| compound | space group | system | theory | remark | result | experiment |
|---|---|---|---|---|---|---|
| NiPdSi₂ | P2₁/m | - | PBEsol with the coupling to phonons | - | Sommerfeld coefficient 3.71 mJ/(mol K²) | - |
| LaRh₃B₂ | P6/mmm | - | PBEsol | - | phonon-limited resistivity along the most conductive direction at 300 K 13.77 μΩ·cm; ρ_max/ρ_min over crystal directions 4.32; phonon contribution to the electrical resistivity at 77 K (Ziman formula) 4.79 μΩ·cm; phonon-limited (1/ρ)(dρ/dT) at T = 300 K 0.375 % per K; Drude transport lifetime τtr at T = 300 K 6.6 fs; ħω_p (PBEsol) 5.14 eV | - |
| AsS2 | C2 | - | r2SCAN | - | K0 14 GPa | - |
| Ca3Ti2O7 | Cmc21 | - | Boltzmann equation in the hybrid HSE06 | - | ratio of coherences' conductivity κC to total lattice thermal conductivity at 300 K (Boltzmann equation, HSE06) 32.33 %; lattice thermal conductivity anisotropy ratio κ_max/κ_min at 300 K (BTE, HSE06) 1.09; HSE06-BTE phonon thermal conductivity at 300 K, minimised over all directions 3.28 W m⁻¹ K⁻¹; HSE06 mean relative line width of the phonon modes at 300 K from the Peierls-Boltzmann equation 3.86 %; average lattice thermal conductivity at 300 K (HSE06) 3.48 W m⁻¹ K⁻¹ | - |
| ZnBe2Te3 | Imm2 | - | r2SCAN+rVV10 | - | ΔEf -0.48 eV/atom | - |
| 4H-Ag(10-12) surface | P6₃/mmc | - | r2SCAN | - | work function φ 4.25 eV | Ag (fcc, Fm-3m): work function 4.26 eV |
| YNi₃Si₂ | P6/mmm | - | r2SCAN | - | theoretical density 6.48 g/cc; E_hull (compound itself excluded from the hull) 51 meV per atom; atomization energy per atom 5.29 eV/atom; total density of states (TDOS) at EF 0.60 per eV per atom | - |
| α-Co₃Sn₂ | - | - | r2SCAN+DMFT at 600 K with a fixed double counting, paramagnetic, from the conductivity under 0.5 eV | - | effective plasma frequency ωp from the DMFT optical spectral weight below 0.5 eV 3.61 eV | - |
| Y3VO6 | Ia-3 | - | HSE06, on the structure from r2SCAN+U, of the electrons alone, at long wavelengths | - | refractive index 1.957; birefringence magnitude 0.000 | - |
| ZnCoSi2O6 | C2/c | - | r2SCAN+U | - | frequency of the lowest Γ-point optical mode 109 cm⁻¹ | - |
| YSc₂Rh | Pnma | gap: HSE06, wavelength: 365, period: 100, width: 30, height: 150 | PBEsol, with independent particles | - | optical constant n of the film at a wavelength of 365 nm 2.47; Im(ñ) of the film at 365 nm 2.78 | - |
| CaCd₂Sb₂ | P-3m1 | - | r2SCAN | - | volume per atom 28.9 Å3/atom | volume 28.44 Å³/atom (diffraction) |
| DyNi₄As₂ | P4₂/mnm | - | r2SCAN | - | theoretical density 9.41 g/cc; E_hull (compound itself excluded from the hull) 6 meV per atom; total density of states (TDOS) at EF 0.71 per eV per atom | - |
| Ca₅Ge₃ | I4/mcm | wavelength: 190, thickness: 10 | r2SCAN | only rough, in a semimetal | principal plasma energy ratio ħω_p,mid/ħω_p,max 1 | - |
| YAgIn₂(105) surface | I4/mmm | - | r2SCAN | perhaps lowered by a distortion | E_surf 1.03 J m-2 | - |
| LiCr(CO₃)₂ | R-3 | - | r2SCAN+U | - | G-modulus 55 GPa; E-modulus 135 GPa | - |
| Ni2TaGa | Fm-3m | - | r2SCAN | - | G-modulus 52 GPa; E-modulus 144 GPa | - |
| Ba2RhAg | P63/mmc | - | r2SCAN | - | electrical resistivity due to phonon scattering at 300 K in the direction of highest conductivity (r²SCAN plus any spin-orbit coupling correction) 22.31 μΩ·cm | - |
| CrSb₃(PO₄)₆ | R3 | - | Boltzmann equation in r2SCAN+U | - | relative contribution of phonon coherences to the lattice thermal conductivity at 300 K (BTE, r2SCAN+U) 34.04 %; average frequency-normalised phonon broadening at 300 K at the r2SCAN+U level 2.6 % | - |
| AlB2-type ScB2 | P6/mmm | - | Meep, on r2SCAN | - | wire grid polarizer contrast ratio at 365 nm 23.7 dB; wire-grid polarizer transmittance at 365 nm 66 % | - |
| CuTl₂P | R3m | - | optB86b-vdW | - | volume per atom 24.4 Å3/atom | - |
| Sr₂NiNbO₆ | I4/m | - | r2SCAN | the magnetic order is undecided | largest site-resolved magnetic moment 0.94 μ_B; μ0M 0.10 T; magnitude of the spin polarisation P at the Fermi energy 100 %; ferromagnetic stabilization energy relative to the lowest competing magnetic order 0.0 meV per magnetic atom | - |
| antifluorite Mg₂Sn | - | - | r2SCAN | - | K0 46 GPa | bulk modulus 41 GPa |
| Ba₂Ti₂O₅ | P4/mmm | - | r2SCAN, for the best-conducting or the mean polarisation | above a zero of ε1 at 0.52 eV that is too damped to count | first plasmon energy Ep (best-conducting or mean polarisation) 12.37 eV | - |
| Rb₄Ni₃F₁₀ | I4/mmm | - | r2SCAN+U | - | theoretical density 4.70 g/cc; E_hull (compound itself excluded from the hull) -1 meV per atom | - |
| BeTe | F-43m | - | r2SCAN | - | r2SCAN phonon thermal conductivity in the a direction at 300 K from Boltzmann transport theory 77.55 W m⁻¹ K⁻¹; lattice thermal conductivity along the b axis at 300 K (BTE, r2SCAN) 77.55 W m⁻¹ K⁻¹; lattice thermal conductivity κL in the c direction at 300 K from the phonon BTE with the r2SCAN functional 77.55 W m⁻¹ K⁻¹; phonon mean free path at 50% cumulative lattice thermal conductivity at 300 K (BTE, r2SCAN) 163.3 nm; isotope-pure κph at T = 300 K, averaged over directions (BTE, r2SCAN) 153.57 W m⁻¹ K⁻¹; 4-phonon to total scattering rate ratio for heat-carrying modes (phonon BTE, r2SCAN, 300 K) 10.1 % | - |
| AgCdInS₃ | Cm | - | G₀W₀@r2SCAN | or more | G0W0 hole effective mass along the heaviest direction 50 m_e | - |
| Hf₂(CN₂)N₂ | P-3m1 | - | Boltzmann equation in r2SCAN | - | wave-like tunneling fraction of the lattice thermal conductivity at 300 K from the Boltzmann transport equation with r2SCAN 5.78 %; lattice thermal conductivity anisotropy ratio κ_max/κ_min at 300 K (BTE, r2SCAN) 1.18; r2SCAN BTE phonon thermal conductivity κph in the direction of poorest heat conduction at 300 K 3.21 W m⁻¹ K⁻¹; mean relative spectral width of the phonon modes at 300 K from Boltzmann transport theory at the r²SCAN level 3.70 %; orientationally averaged κ_lat at 300 K from r2SCAN 3.59 W m⁻¹ K⁻¹ | - |
| ordered In₀.₅Ga₀.₅N(010) surface | Pmc2₁ | - | r2SCAN | - | E_surf 1.64 J m-2 | - |
| AgIn2PSe2 | I-4m2 | - | G₀W₀@r2SCAN, with spin-orbit coupling where it matters, at 300 K | - | m*_DOS (electrons, G0W0) 0.08 m_e | - |
| MgBeGe₂As₄ | I-42m | - | HSE06 | - | computed bandgap 0.43 eV | - |
| Gd₂HgS₄ | Fd-3m | - | r2SCAN | the magnetic order is undecided | magnetic moment 0.00 μB/atom | - |